Calculated properties

According to WC, Mn2GaB6 (R-3m) has a volume of 8 Å³ per atom.
According to DFT-HSE06, Pb$_{2}$HfZrO$_{6}$ (P1, No. 1) (pressurized to 6 GPa) has a volume of 14 Å³ per atom.
At the PET-OMat-S (machine-learned potential) level, GeSi2 (I41/amd) (+1.6% biaxial strain in the (001) plane) shows a volume of 22 Å³ per atom.
At the DFT-PBEsol level, Sn$_{4}$O$_{2}$F$_{2}$IBr (Cmm2, No. 35) shows a volume of 21 Å³ per atom.
According to DFT-r2SCAN, Hf$_{2}$Al (Amm2, No. 38) has a volume of 20 Å³ per atom.
According to DFT-PBEsol, TaRh7 (Fm-3m) has a volume of 14 Å³ per atom.
According to r²SCAN+rVV10, In$_{3}$Al$_{4}$P$_{4}$As$_{3}$ (R3m, No. 160) has a volume of 24 Å³ per atom.
According to DFT-PBEsol, Cs2CaMgI2Br4 (I4/mmm) has a volume of 36 Å³ per atom.
At the DFT-HSE06 level, MgBeSn2P2As2 (P1) (+3% biaxial strain in the (001) plane) shows a volume of 24 Å³ per atom.
When unstrained Ta3N5 (Cmcm) is measured, the volume is 12.73 Å³/atom (diffraction). At the DFT-r2SCAN level, Ta3N5 (Cmcm) (+1.5% biaxial strain in the (010) plane) shows a volume of 13 Å³ per atom.
Experimentally, unstrained LaH2 (Fm-3m) has a volume of 15.00 Å³/atom (diffraction). According to HISS, fluorite-type lanthanum dihydride (+2% (110) biaxial strain) has a volume of 16 Å³ per atom.
At the r²SCAN+D3(BJ) level, TiTe$_{2}$Se (P2$_{1}$/m, No. 11) shows a volume of 25 Å³ per atom.
At the r²SCAN+D3(BJ) level, AsSBr (P$\bar{1}$, No. 2) (pressurized to 2 GPa) (remark: doubtful: it relaxed to a cell whose proportions differ from the given one's by over 8%) shows a volume of 23 Å³ per atom.
At the rVV10 level, Ta$_{6}$Te$_{3}$S (Amm2, No. 38) (-1% [010] uniaxial strain) shows a volume of 22 Å³ per atom.
In the lab, unstrained Cr3Si (Pm-3n) shows a volume of 11.81 Å³/atom (diffraction). At the SOGGA level, Cr3Si (Pm-3n) (-3.6% biaxial strain in the (001) plane) shows a volume of 10 Å³ per atom.
At the PET-OMAD-S (machine-learned potential) level, In$_{4}$AlPBi$_{4}$ (I$\bar{4}$m2, No. 119) shows a volume of 34 Å³ per atom.